According to DFT-PBEsol, In2VPO8 (Amm2) ((001) in-plane biaxial strain of +1.2%) has a theoretical band-gap energy of 2.73 eV. At the DFT-HSE06 level, Sr2HgP2 (Ibam) shows a theoretical band-gap energy of 1.04 eV. According to revTPSS, Cd4CCl4 (I4/mmm) has a theoretical band-gap energy of 0.53 eV. At the DFT-PBE level, ZnTiCO (R3m) shows a theoretical band-gap energy of 0.00 eV. According to DFT-PBEsol, Cs2LiGaH4F2 (C2/m) has a theoretical band-gap energy of 2.33 eV. At the DFT-HSE06 level, Cs2AgTlCl6 (P4/mmm) shows a theoretical band-gap energy of 0.00 eV. In the lab, Cs2AgTlCl6 (Fm-3m) shows a band gap of 2.0 eV. At the PBE+D3(BJ) level, Mg2STe (P3m1) shows a theoretical band-gap energy of 1.56 eV. At the MS2 level, cadmium telluride (CdTe) shows a theoretical band-gap energy of 1.02 eV. Experiment gives CdTe (F-43m) a band gap of 1.44 eV (β, 300 K). According to DFT-r2SCAN, SnPtSe4 (P2/m) has a theoretical band-gap energy of 0.00 eV. According to GW (G0W0@PBE), antifluorite lithium sulfide (Fm-3m) has a theoretical band-gap energy of 5.17 eV. According to DFT-PBEsol, Na4BaN2 (I41/amd) (P = 4 GPa) has a theoretical band-gap energy of 0.00 eV. According to DFT-PBEsol, PbSi3CGe3 (R3m) (P = 6 GPa) has a theoretical band-gap energy of 0.00 eV.